DFT results

Q: What does DFT (LDA) give for a (101) surface slab of cobalt distannide (CoSn2) (thickness ~8 Å, Sc replacing the outermost Sn atoms)?
A: The D(E) averaged from about 0.2 eV below to about 0.2 eV above EF is 0.772 states/eV per atom.

Task: estimate the MACE-MPA-0 (machine-learned potential) result for cubic Ag3Pd (Pm-3m).
Answer: E_f -0.06 eV/atom

Measurements on GaP (F-43m) find a band gap of 2.34 eV (zinc blende, 10 K).
Task: estimate the HSE06@PBE result for zinc-blende GaP (F-43m) (remark: doubtful: the k-points may have missed a band edge, or a crossing of bands).
Answer: calculated energy gap 2.34 eV

Task: estimate the DFT-r2SCAN result for rhombohedral InAlO3 (R3c).
Answer: directionally averaged hole effective mass (harmonic mean) 2.857 m0

Task: estimate the DFT-PBE result for a (11-20)-oriented surface of rhombohedral CoPd (R-3m) (9.2 Å thick).
Answer: D(E) averaged from about 0.2 eV below to about 0.2 eV above EF 1.230 states/eV per atom, degree of spin polarisation around EF -71.37 % and max. atomic spin moment ms 2.030 μB

Task: estimate the DFT (LDA) result for a (100)-oriented surface of orthorhombic In2AlAs2Sb (Imm2) (8.7 Å thick).
Answer: valence band maximum below the vacuum level 4.99 eV

Experiment gives CdS (hexagonal, P63mc) a shear modulus of 15 GPa (293 K, polycrystal average from single-crystal data), a Young's modulus of 42 GPa (polycrystal, 293 K) and a Poisson's ratio of 0.38 (293 K, polycrystal average from single-crystal data).
Task: estimate the PET-OMat-S (machine-learned potential) result for hawleyite (cadmium sulfide).
Answer: GH 18.52 GPa, Hill-averaged Young's modulus 49.81 GPa, elastic stiffness coefficient c11 67.72 GPa, elastic stiffness coefficient c12 46.35 GPa, elastic stiffness coefficient c44 26.77 GPa and Poisson's ratio (Voigt–Reuss–Hill average) 0.345

Q: What does DFT-PBEsol give for Si incorporated on the Al sublattice (site 1 of 3) in rhombohedral ordered Ga0.25Al0.75As (R3m) (16.7% Si-doped)?
A: The a is 4.038 Å, the c is 38.77 Å, the average of the 4 shortest interatomic distances from the doping site is 2.410 Å and the lattice volume change on a per-atom basis is -0.280 %.

Q: What does MACE-MPA-0+D3(BJ) (machine-learned potential) give for a neutral Ga-on-In antisite defect (site 3 of 3) in trigonal ordered In0.5Ga0.5Se (P3m1) (36-atom cell, chemical potentials of the pure elements)?
A: The formation energy E_f is -0.28 eV.

Q: What does DFT-PBE give for orthorhombic Li2Mg (Cmcm)?
A: The E_f is -0.04 eV/atom.

Task: estimate the rev-vdW-DF2 result for P incorporated on the Te sublattice (site 1 of 3) in trigonal TiMoSeTe3 (P3m1) (1 in every 12 substituted).
Answer: D(E) averaged from about 0.4 eV below to about 0.4 eV above EF 0.443 states/eV per atom

Q: What does PET-MAD-S 1.6 (machine-learned potential) give for orthorhombic Zn2Hg2S3Se (Pmm2)?
A: The GH is 21.10 GPa, the Hill-averaged Young's modulus is 56.81 GPa, the largest normal-mode wavenumber at the simulation cell's Brillouin-zone center is 295.8 cm⁻¹, the Poisson's ratio (Voigt–Reuss–Hill average) is 0.346, the longitudinal sound velocity vl (polycrystalline) is 3.783 km/s and the aggregate shear-wave velocity VS is 1.835 km/s.

Task: estimate the PBE0@PBE result for cubic cesium hexafluorogermanate (Cs2GeF6) (Fm-3m).
Answer: calculated smallest direct gap 9.090 eV

As measured, Lu (P63/mmc) has a work function of 3.3 eV (experimental value quoted from Michaelson's 1977 compilation).
Q: What does PBE+D3(BJ) give for a (0001)-oriented surface of hexagonal lutetium (Lu) (P63/mmc) (21.9 Å thick)?
A: The work function is 3.42 eV.

Q: What does DFT (LDA) give for a sheet of Sn4Se3S5 (Cm) (1 layer) (remark: doubtful)?
A: The valence band maximum below the vacuum level is 6.36 eV.

In experiments on GeS (Pnma), the electron affinity is 4.11 eV (photoemission ionisation energy minus band gap).
Q: What does DFT-HSE06 give for a free-standing 2D crystal of orthorhombic germanium monosulfide (Pnma) (1L)?
A: The electron affinity (EA) is 3.01 eV.

Task: estimate the DFT-PBE result for monoclinic LiPSe2 (Cc).
Answer: K0 19 GPa

Q: What does DFT-PBEsol give for the (11-20) surface of RuIr (P-6m2) (8.1 Å film)?
A: The work function is 4.85 eV.

Task: estimate the DFT-PBEsol result for the (100) surface of Ta5Nb (P2/m) (11.3 Å film).
Answer: total density of states (TDOS) at EF 1.120 states/eV per atom

Q: What does SevenNet-0 (machine-learned potential) give for a (001)-oriented surface of cubic yttrium nitride (YN) (Fm-3m) (14.5 Å thick)?
A: The E_surf is 0.88 J m⁻².

Task: estimate the DFT-r2SCAN result for a (11-20)-oriented surface of trigonal Mg3SSeTe (P3m1) (4.2 Å thick).
Answer: valence band maximum below the vacuum level 6.43 eV

Q: What does DFT-PBE give for a (001)-oriented surface of face-centered cubic iridium (11.6 Å thick)?
A: The average nearest-neighbor distance is 2.691 Å, the slab thickness between the outermost nuclei is 9.516 Å and the shortest interatomic distance d_min is 2.668 Å.

Task: estimate the DFT-PBEsol result for a free-standing 2D crystal of WMoSe3S (remark: doubtful).
Answer: valence band maximum below the vacuum level 5.22 eV

Task: estimate the PBE+D4 result for the (001) surface of CsCNO (Pnma) (11.2 Å film).
Answer: electron affinity (EA) 1.11 eV